Computed values

| Crystal | Symmetry | Theory | a-axis length [Å] | Lattice parameter c [Å] | Density [g/cm³] | Average nearest-neighbor distance [Å] | Shortest nearest-neighbor distance [Å] | experiment |
|---|---|---|---|---|---|---|---|---|
| LaMn₂Si₂ | I4/mmm | PBE | 4.012 | 10.65 | 5.909 | 2.539 | 2.387 | a = 4.108, c = 10.685 Å (diffraction) |